Calculated properties

rhombohedral BiNaSSe [R3m] was studied in PET-OMAD-S+D3(BJ) (machine-learned potential), where its lowest ω_opt(Γ) (< 0 if imaginary) equals 91.09 cm⁻¹.
Within GGA-PBEsol, tetragonal MoWO6 [P4cc] is found to have an a-axis lattice constant of 5.197 Å, a cell length c of 7.949 Å, a density of 5.813 g/cm³, a mean nearest-neighbour (NN) spacing of 1.815 Å, a shortest O–X distance (X in the first shell) of 1.715 Å and a maximum distance from O to its first-shell neighbors of 1.901 Å.
Within SevenNet-l3i5 (machine-learned potential), Al2SbBi [P-4m2] is found to have a volume of 32.1 Å³ per atom.
Within GGA-PBEsol, orthorhombic NiMoHf [Imma] ((001) biaxial strain, ε_∥ = -1.5%, ε_⊥ = 0) is found to have a mean nearest-neighbour (NN) spacing of 2.596 Å, a shortest Mo–X distance (X in the first shell) of 2.432 Å and a maximum distance from Mo to its first-shell neighbors of 2.552 Å.
Within PET-MAD-S 1.6 (machine-learned potential), tetragonal Zn5S2Se2Te [I4mm] is found to have a lowest ω_opt(Γ) (< 0 if imaginary) of -39.34 cm⁻¹.
Within GW (G0W0 from PBE), wurtzite gallium(III) nitride (-1.5% isotropic strain within the (0001) plane) is found to have a calculated VBM–CBM gap of 2.93 eV. In the lab, unstrained GaN (P63mc) shows a band gap of 3.5 eV (bulk).
Within DFT-LDA, orthorhombic Bi2Cu2AgNi3 [Pmm2] (remark: doubtful: it includes the strain energy of another functional's geometry) is found to have a heat of formation of 0.21 eV atom⁻¹.
Within GGA-PBEsol, tetragonal copper(II) oxide [P42/mmc] (+4.5% shear, axes [110] and [001]) is found to have a lowest ω_opt(Γ) (< 0 if imaginary) of 172.7 cm⁻¹.
trigonal Cu5Co9 [P3m1] was studied in r2SCAN meta-GGA, where its calculated VBM–CBM gap equals 0.00 eV.
cubic hafnium dioxide [Fm-3m] was studied in GW (G0W0 from PBE), where its calculated smallest valence-to-conduction band gap at the same k-point equals 5.258 eV. Experiment gives HfO2 (monoclinic, P21/c) a smallest direct gap of 5.61 eV (powder, 300 K, diffuse reflectance).
Within PET-MAD-S 1.6+D3(BJ) (machine-learned potential), a 2D form of tungsten telluride is found to have a lowest ω_opt(Γ) (< 0 if imaginary) of 110.8 cm⁻¹.
Within GGA-PBEsol, rhombohedral Nb2LiNaO6 [R3] (+2.4% isotropic strain within the (0001) plane) is found to have a ΔE vs. the undeformed cell of 7.256 meV per atom and a ⟨σ_∥⟩ (tension positive) of 4.457 GPa.
orthorhombic CdCaAsI [Pmm2] (P = 1 GPa) was studied in PBE+D3(BJ), where its volume equals 36.1 Å³ per atom.
Within DFT-LDA, monoclinic AlGa3O6 [Cm] (-1.5% isotropic strain within the (001) plane) is found to have a ΔE vs. the undeformed cell of 4.418 meV per atom and a ⟨σ_∥⟩ (tension positive) of -4.682 GPa.
Within PBEsol+D3, a 2D form of gallium(II) telluride (uniaxial ΔL/L_0 = +4% along the in-plane direction orthogonal to a shortest lattice vector) is found to have a m_e* of 0.21 m_e.
trigonal Ga3InTe4 [P3m1] (+4.5% isotropic strain within the (0001) plane) was studied in PBE+D3(BJ), where its ΔE vs. the undeformed cell equals 26.52 meV per atom and its ⟨σ_∥⟩ (tension positive) equals 2.858 GPa.
Within GGA-PBEsol, tetragonal Sn2ZrBa3O9 [P4/mmm] (remark: without LO-TO splitting) is found to have a highest Γ-point phonon frequency of 714 cm⁻¹.
Within GGA-PBEsol, L12 Ni3Fe [Pm-3m] (at 5 GPa) (remark: without LO-TO splitting) is found to have a highest Γ-point phonon frequency of 301 cm⁻¹.
Within GGA-PBEsol, CoWP [Pnma] (+2% uniaxial strain along [010]) is found to have a maximum distance from Co to its first-shell neighbors of 2.336 Å and an average lateral strain of -0.604 %.
Within PBE+D4, monoclinic MgH4ZnO4 [P2/m] (-1.2% isotropic strain within the (100) plane) is found to have a ΔE vs. the undeformed cell of 1.447 meV per atom and a ⟨σ_∥⟩ (tension positive) of -2.463 GPa.
Within r2SCAN meta-GGA, CaMnO3 [Pnma] (remark: not the ground state) is found to have a largest on-site spin moment of 2.790 Bohr magnetons and an energy relative to the P63/mmc phase of -78.93 meV per atom. Experiment gives it an ordered moment of 2.75 μB (orthorhombic perovskite, for Mn).
Within Stillinger-Weber (force field), a 2D form of WSSe (+0.8% in-plane biaxial strain) is found to have a lowest ω_opt(Γ) (< 0 if imaginary) of 201.1 cm⁻¹.
trigonal Ga3In2YSc3P9 [P31m] was studied in vdW-DF (remark: doubtful: it includes the strain energy of another functional's geometry), where its heat of formation equals -0.54 eV atom⁻¹.
cubic Ru2Cd2O7 [Fd-3m] was studied in GGA-PBEsol, where its density equals 6.980 g/cm³, its mean nearest-neighbour (NN) spacing equals 1.987 Å, its a-axis lattice constant equals 10.09 Å and its average distance from the Ru site to its 6 nearest neighbors equals 1.914 Å.